When AgAs2K4Rb [#166] is calculated with MACE-MPA-0 (machine-learned potential), the elastic stiffness constant C44 is 3.76 GPa, the polycrystalline Poisson's ratio ν (Hill average) is 0.313, the vL (polycrystal) is 2.851 km/s, the transverse acoustic velocity vT in polycrystalline form is 1.489 km/s and the ΘD (elastic) is 153.6 K. We ran mTASK on Al8P5Sb3 [#38] and found that its calculated smallest direct gap is 1.735 eV. When GaSe2Y3 [#71] (at 3 GPa) is calculated with DFT (r2SCAN), the lattice parameter a is 3.958 angstrom, the lattice constant b is 5.748 angstrom, the cell parameter along the c axis is 12.51 angstrom, the ρ is 5.769 g cm⁻³, the average nearest-neighbor distance is 2.864 angstrom and the minimum first-shell distance around Se is 2.874 angstrom. When Al3Co5 [#156] is calculated with DFT (r2SCAN) (remark: doubtful; without LO-TO splitting), the top zone-centre optical mode is 374 cm⁻¹. We ran hybrid DFT (HSE06) on Zr12Cu3Ni [I4/mmm] and found that its average volume per atom is 20.2 Å^3/atom. When CuIr2Pt [#123] is calculated with DFT-PBEsol, the compression modulus is 291 GPa. We ran BEEF-vdW on AgW4 [#87] and found that its density of states N(E) averaged over approximately EF ± 0.2 eV is 0.840 states/eV per atom. We ran TPSS on Ge5O16Si3 [#1] (at 6 GPa) and found that its calculated energy band gap is 3.74 eV. We ran MACE-MPA-0 (machine-learned potential) on Ba2InOSr [#123] and found that its compression modulus is 34 GPa. When Fe2Ni2Pd3Pt [#47] is calculated with DFT (r2SCAN), the net magnetic moment μ is 1.21 μ_B/atom. We ran r2SCAN+D3(BJ) on C13H10N4O5 [#5] (-1.5% biaxial strain in the (010) plane) and found that its average volume per atom is 9.4 Å^3/atom. As measured, unstrained C13H10N4O5 (C2) has a volume of 9.89 Å³/atom (120 K, diffraction). We ran DFT-PBEsol on HfO8Zr3 [#21] (on the lattice of HfTi3O8) and found that its me* is 0.49 mₑ. When C14H8Se2 [P21/c] is calculated with DD-r2SCANH, the calculated energy band gap is 4.36 eV. When Pt4S4Se6Ti [#156] is calculated with r2SCAN+D3(BJ), the lattice parameter a is 3.626 angstrom, the cell parameter along the c axis is 26.93 angstrom, the ρ is 7.748 g cm⁻³, the average nearest-neighbor distance is 2.464 angstrom, the minimum first-shell distance around S is 2.403 angstrom and the d_max from S to its first coordination shell is 2.447 angstrom. We ran DFT (r2SCAN) on Ga2Y [#141] and found that its elastic stiffness constant C33 is 197.6 GPa, its elastic stiffness constant C44 is 58.61 GPa, its polycrystalline Poisson's ratio ν (Hill average) is 0.223, its vL (polycrystal) is 5.130 km/s, its transverse acoustic velocity vT in polycrystalline form is 3.062 km/s and its ΘD (elastic) is 366.6 K. When cubic CdF3K [#221] is calculated with DD-r2SCANH, the calculated energy band gap is 8.10 eV.